Computed values

- rhombohedral ScCr2AlO6 (R3), neutral lithium interstitial defect (Li_i), 40-atom supercell: r2SCAN (remark: doubtful) calculated largest gap near E_F 1.273 eV
- tetragonal InAl6P7 (I-4m2), neutral vacancy on the phosphorus sublattice (V_P) (site 3 of 4), 28-atom supercell: HSE06 calculated largest gap near E_F 1.251 eV, calculated electronic gap between occupied and empty levels 0.000 eV
- trigonal LN, bismuth substitutional on lithium (Bi_Li), sublattice concentration 1/8: PBEsol (remark: doubtful: the moment doesn't fit the electron count, so bands are partly filled on this k-mesh) calculated largest gap near E_F 2.344 eV, calculated electronic gap between occupied and empty levels 0.000 eV; vs experiment: undoped LiNbO3 (R3c): band gap = 3.97 eV (optical absorption edge)
- Mn2CoO6, 2D sheet: HISS calculated largest gap near E_F 3.800 eV, calculated electronic gap between occupied and empty levels 3.800 eV, highest spin moment of any atom 2.818 μ_B
- Cd3Hg3SeTe5 (P3m1), neutral Se interstitial, 36-atom cell: HSE06 calculated largest gap near E_F 0.932 eV, calculated electronic gap between occupied and empty levels 0.932 eV
- monoclinic Pb3CdS2Te2 (Pm), sodium substitutional on cadmium (Na_Cd), sublattice concentration 1/4: PBEsol calculated largest gap near E_F 0.281 eV, calculated electronic gap between occupied and empty levels 0.000 eV
- tetragonal Cs2MoCl4Br2 (I4/mmm), potassium substitutional on cesium (K_Cs), sublattice concentration 1/8: HSE06 (remark: doubtful) calculated largest gap near E_F 1.402 eV
- tetragonal BeCd4Se5 (I-4): HSE06 calculated largest gap near E_F 1.924 eV, calculated electronic gap between occupied and empty levels 1.924 eV